Computed values

Q: What does PBEsol give for CaPbZrTiO6 in Pm (+2% biaxial strain in the (010) plane)?
A: The a-axis lattice constant is 4.423 angstrom, the cell parameter along the b axis is 3.857 angstrom, the c-axis lattice parameter is 8.009 angstrom, the crystallographic density Dx is 5.863 g/cm³, the nearest-neighbor distance averaged over all atoms is 2.010 angstrom and the shortest Ti–neighbor distance in the first coordination shell is 1.753 angstrom.

Q: What does PBEsol give for CaMg4Y in P-6m2?
A: The a-axis lattice constant is 6.094 angstrom, the c-axis lattice parameter is 9.820 angstrom, the crystallographic density Dx is 2.378 g/cm³, the nearest-neighbor distance averaged over all atoms is 3.169 angstrom, the shortest Y–neighbor distance in the first coordination shell is 3.529 angstrom and the maximum first-shell Y–neighbour separation r_max is 3.739 angstrom.

Q: What does PBE give for double perovskite MgLa2TiO6 (+1.5% biaxial strain in the (001) plane)?
A: The a-axis lattice constant is 5.663 angstrom, the cell parameter along the b axis is 5.737 angstrom, the c-axis lattice parameter is 9.657 angstrom, the crystallographic density Dx is 5.823 g/cm³, the nearest-neighbor distance averaged over all atoms is 2.083 angstrom and the shortest Ti–neighbor distance in the first coordination shell is 1.971 angstrom.
In experiments on MgLa2TiO6 (P21/c), a = 5.564 Å (powder XRD, on the paper's own axes).

Task: estimate the r2SCAN result for Zr2TaNb2N5 (zirconium tantalum niobium nitride) in Imm2 (+2% uniaxial strain along [100]).
Answer: a-axis lattice constant 3.225 angstrom, cell parameter along the b axis 4.451 angstrom, c-axis lattice parameter 15.77 angstrom, crystallographic density Dx 9.085 g/cm³, nearest-neighbor distance averaged over all atoms 2.219 angstrom and shortest N–neighbor distance in the first coordination shell 2.187 angstrom

Task: estimate the PBEsol result for the Ca-Ag-Sn compound Ca2AgSn in Amm2 (+1.2% biaxial strain in the (100) plane).
Answer: a-axis lattice constant 4.750 angstrom, cell parameter along the b axis 3.955 angstrom, c-axis lattice parameter 11.76 angstrom, crystallographic density Dx 4.610 g/cm³, nearest-neighbor distance averaged over all atoms 3.057 angstrom and shortest Sn–neighbor distance in the first coordination shell 2.896 angstrom

Task: estimate the PBEsol result for the Lu-Co-Al compound Lu2CoAl8 in P4/mmm (at 3 GPa).
Answer: a-axis lattice constant 4.098 angstrom, c-axis lattice parameter 10.83 angstrom, crystallographic density Dx 5.704 g/cm³, nearest-neighbor distance averaged over all atoms 2.679 angstrom, shortest Co–neighbor distance in the first coordination shell 2.416 angstrom and maximum first-shell Co–neighbour separation r_max 2.416 angstrom

Q: What does PBEsol give for Ru3Si2 (ruthenium silicide) in P-6m2?
A: The a-axis lattice constant is 4.013 angstrom, the c-axis lattice parameter is 5.169 angstrom, the crystallographic density Dx is 8.277 g/cm³ and the nearest-neighbor distance averaged over all atoms is 2.412 angstrom.

Q: What does LDA give for NaMgP (sodium magnesium phosphide) in P63mc (+2.25% biaxial strain in the (0001) plane)?
A: The a-axis lattice constant is 4.340 angstrom, the c-axis lattice parameter is 8.955 angstrom, the crystallographic density Dx is 1.779 g/cm³, the nearest-neighbor distance averaged over all atoms is 2.637 angstrom, the shortest Mg–neighbor distance in the first coordination shell is 2.531 angstrom and the maximum first-shell Mg–neighbour separation r_max is 2.531 angstrom.